{"compound": "tetragonal ordered ZnS0.5Se0.5", "space_group": "No. 115", "system": "33% unlike-species pairs, P-4m2 ordering", "method": "DFT (PBEsol)", "lattice constant a [Å]": 3.890, "lattice constant c [Å]": 10.98, "density [g/cm³]": 4.831, "mean distance to the nearest neighbour [Å]": 2.370}
{"compound": "trigonal Ti2VCu3", "space_group": "No. 156", "system": "under 6 GPa", "method": "DFT-LDA", "lattice constant a [Å]": 2.538, "lattice constant c [Å]": 13.18, "density [g/cm³]": 7.618, "mean distance to the nearest neighbour [Å]": 2.521, "shortest distance from Ti to its first shell of neighbours [Å]": 2.538, "longest distance from Ti to its first shell of neighbours [Å]": 2.793}
{"compound": "CrTaSe4", "system": "sheet, +1.6% uniaxial strain along a shortest lattice vector", "method": "DFT (PBEsol)", "lattice constant a [Å]": 3.501, "lattice constant b [Å]": 5.852, "mean distance to the nearest neighbour [Å]": 2.499, "height between the outermost atoms [Å]": 3.193, "shortest distance from Ta to its first shell of neighbours [Å]": 2.549, "longest distance from Ta to its first shell of neighbours [Å]": 2.581}
{"compound": "Ge2SSe3", "space_group": "C2", "system": "-0.8% uniaxial strain along [001]", "method": "DFT (PBE)", "lattice constant a [Å]": 11.12, "lattice constant b [Å]": 6.056, "lattice constant c [Å]": 5.905, "density [g/cm³]": 4.024, "mean distance to the nearest neighbour [Å]": 2.331, "shortest distance from Ge to its first shell of neighbours [Å]": 2.264}
{"compound": "hexagonal Ca2Ni12As4P3", "space_group": "No. 174", "method": "DFT (PBE)", "lattice constant a [Å]": 9.268, "lattice constant c [Å]": 3.757}
{"compound": "AlB3N4", "space_group": "P-6m2", "system": "at 2 GPa", "method": "r2SCAN+D3(BJ)", "lattice constant a [Å]": 2.689, "lattice constant c [Å]": 12.91, "density [g/cm³]": 2.370, "mean distance to the nearest neighbour [Å]": 1.553, "shortest distance from B to its first shell of neighbours [Å]": 1.553, "longest distance from B to its first shell of neighbours [Å]": 1.553}
{"compound": "orthorhombic ordered Ga0.8Al0.2As", "space_group": "No. 44", "method": "DFT (PBEsol)", "lattice constant a [Å]": 4.028, "lattice constant b [Å]": 20.11, "lattice constant c [Å]": 5.682, "density [g/cm³]": 4.909, "mean distance to the nearest neighbour [Å]": 2.461, "shortest distance from Ga to its first shell of neighbours [Å]": 2.463}
{"compound": "tetragonal Ga2S2Te", "space_group": "No. 109", "system": "under biaxial strain of +1.6% in the (001) plane", "method": "DFT (PBEsol)", "lattice constant a [Å]": 7.169, "lattice constant c [Å]": 10.01, "density [g/cm³]": 4.276, "mean distance to the nearest neighbour [Å]": 2.349, "shortest distance from S to its first shell of neighbours [Å]": 2.293, "longest distance from S to its first shell of neighbours [Å]": 2.348}
{"compound": "Cu2NiSn", "space_group": "Cmcm", "system": "+0.5% biaxial strain in the (001) plane", "method": "DFT (PBE)", "lattice constant a [Å]": 5.396, "lattice constant b [Å]": 9.667, "lattice constant c [Å]": 4.311, "density [g/cm³]": 8.995, "mean distance to the nearest neighbour [Å]": 2.595, "shortest distance from Ni to its first shell of neighbours [Å]": 2.642}
{"compound": "Hf2CoNiSi2", "space_group": "R3m", "system": "-0.5% uniaxial strain along [0001]", "method": "DFT (PBEsol)", "lattice constant a [Å]": 4.060, "lattice constant c [Å]": 19.70, "density [g/cm³]": 9.399, "mean distance to the nearest neighbour [Å]": 2.458, "shortest distance from Ni to its first shell of neighbours [Å]": 2.463, "longest distance from Ni to its first shell of neighbours [Å]": 2.497}
{"compound": "rhombohedral Hf2Zr2WC5", "space_group": "No. 166", "system": "under biaxial strain of +0.5% in the (0001) plane", "method": "DFT (PBEsol)", "lattice constant a [Å]": 3.246, "lattice constant c [Å]": 39.53, "density [g/cm³]": 10.82, "mean distance to the nearest neighbour [Å]": 2.275, "shortest distance from Zr to its first shell of neighbours [Å]": 2.316, "longest distance from Zr to its first shell of neighbours [Å]": 2.328}
{"compound": "NaLaSn2O6", "space_group": "Fm-3m", "method": "r2SCAN meta-GGA", "lattice constant a [Å]": 8.064, "density [g/cm³]": 6.275, "mean distance to the nearest neighbour [Å]": 2.183, "shortest distance from Na to its first shell of neighbours [Å]": 2.851, "longest distance from Na to its first shell of neighbours [Å]": 2.851}
{"compound": "cubic BaTiO3", "space_group": "Pm-3m", "system": "-3% biaxial strain in the (111) plane", "experiment": "unstrained BaTiO3 (cubic perovskite, Pm-3m): a = 4.01 Å (just above 120 C); unstrained BaTiO3 (cubic, Pm-3m): density = 6.017 g/cm³ (above 393 K)", "method": "DFT (PBE)", "lattice constant a [Å]": 3.976, "density [g/cm³]": 6.172, "mean distance to the nearest neighbour [Å]": 2.143, "shortest distance from Ba to its first shell of neighbours [Å]": 2.766, "longest distance from Ba to its first shell of neighbours [Å]": 2.855, "strain normal to the (111) plane [%]": 1.640}
{"compound": "monoclinic Zr2TiPtSi4", "space_group": "No. 6", "system": "under biaxial strain of -1% in the (001) plane", "method": "r2SCAN meta-GGA", "lattice constant a [Å]": 4.961, "lattice constant b [Å]": 3.699, "lattice constant c [Å]": 7.314, "density [g/cm³]": 6.652, "mean distance to the nearest neighbour [Å]": 2.495, "shortest distance from Pt to its first shell of neighbours [Å]": 2.401}
{"compound": "NbW3Se8", "space_group": "P-6m2", "system": "+3% biaxial strain in the (0001) plane", "method": "r2SCAN+rVV10", "lattice constant a [Å]": 3.440, "lattice constant c [Å]": 25.81, "density [g/cm³]": 8.013, "mean distance to the nearest neighbour [Å]": 2.570, "shortest distance from Se to its first shell of neighbours [Å]": 2.561, "longest distance from Se to its first shell of neighbours [Å]": 2.595}
{"compound": "Na2H4NiSe2O10", "space_group": "P-1", "experiment": "a = 5.912, b = 7.182, c = 5.511 Å (structure determination, on the paper's own axes)", "method": "DFT (PBE)", "lattice constant a [Å]": 5.585, "lattice constant b [Å]": 6.011, "lattice constant c [Å]": 7.326, "density [g/cm³]": 3.332, "mean distance to the nearest neighbour [Å]": 1.556, "shortest distance from Se to its first shell of neighbours [Å]": 1.652}
{"compound": "orthorhombic ordered W0.5Mo0.5N", "space_group": "No. 44", "system": "+1% uniaxial deformation along [100]", "method": "r2SCAN meta-GGA", "lattice constant a [Å]": 2.892, "lattice constant b [Å]": 5.724, "lattice constant c [Å]": 4.950, "density [g/cm³]": 12.48, "mean distance to the nearest neighbour [Å]": 2.165, "shortest distance from Mo to its first shell of neighbours [Å]": 2.162}
{"compound": "monoclinic NaSbBr2Cl2", "space_group": "No. 6", "system": "under biaxial strain of +1% in the (100) plane", "method": "PBE+D3(BJ)", "lattice constant a [Å]": 6.515, "lattice constant b [Å]": 4.101, "lattice constant c [Å]": 7.229, "density [g/cm³]": 3.477, "mean distance to the nearest neighbour [Å]": 2.733, "shortest distance from Cl to its first shell of neighbours [Å]": 2.645}
{"compound": "Pd3Ni5", "space_group": "Pm", "system": "-2.4% biaxial strain in the (001) plane", "method": "DFT (PBEsol)", "lattice constant a [Å]": 4.373, "lattice constant b [Å]": 2.552, "lattice constant c [Å]": 8.518, "density [g/cm³]": 10.70, "mean distance to the nearest neighbour [Å]": 2.472, "shortest distance from Pd to its first shell of neighbours [Å]": 2.523}
{"compound": "orthorhombic Fe2GaO4", "space_group": "No. 74", "system": "under biaxial strain of -1.2% in the (001) plane", "method": "DFT (PBE)", "lattice constant a [Å]": 5.763, "lattice constant b [Å]": 5.958, "lattice constant c [Å]": 8.645, "density [g/cm³]": 5.492, "mean distance to the nearest neighbour [Å]": 1.959, "shortest distance from O to its first shell of neighbours [Å]": 1.900}
{"compound": "hexagonal Ir5B4", "space_group": "No. 194", "method": "DFT (PBEsol)", "lattice constant a [Å]": 3.509, "lattice constant c [Å]": 18.60, "density [g/cm³]": 16.82, "mean distance to the nearest neighbour [Å]": 2.137, "shortest distance from B to its first shell of neighbours [Å]": 2.068, "longest distance from B to its first shell of neighbours [Å]": 2.407}
{"compound": "L12 Pt3Ag", "space_group": "No. 221", "experiment": "a = 3.9 Å (AuCu3 I type (L1_2))", "method": "DFT (PBEsol)", "lattice constant a [Å]": 3.937, "density [g/cm³]": 18.85, "mean distance to the nearest neighbour [Å]": 2.784}
{"compound": "CoPd", "space_group": "Cmmm", "system": "+1% uniaxial strain along [001]", "method": "DFT (PBEsol)", "lattice constant a [Å]": 5.228, "lattice constant b [Å]": 10.47, "lattice constant c [Å]": 3.710, "density [g/cm³]": 10.82, "mean distance to the nearest neighbour [Å]": 2.522, "shortest distance from Co to its first shell of neighbours [Å]": 2.492}
{"compound": "trigonal ZrSi3C2Ge2", "space_group": "No. 156", "system": "under 10 GPa", "method": "DFT (PBEsol)", "lattice constant a [Å]": 3.032, "lattice constant c [Å]": 13.82, "density [g/cm³]": 5.205, "mean distance to the nearest neighbour [Å]": 2.087, "shortest distance from Zr to its first shell of neighbours [Å]": 2.598, "longest distance from Zr to its first shell of neighbours [Å]": 3.032}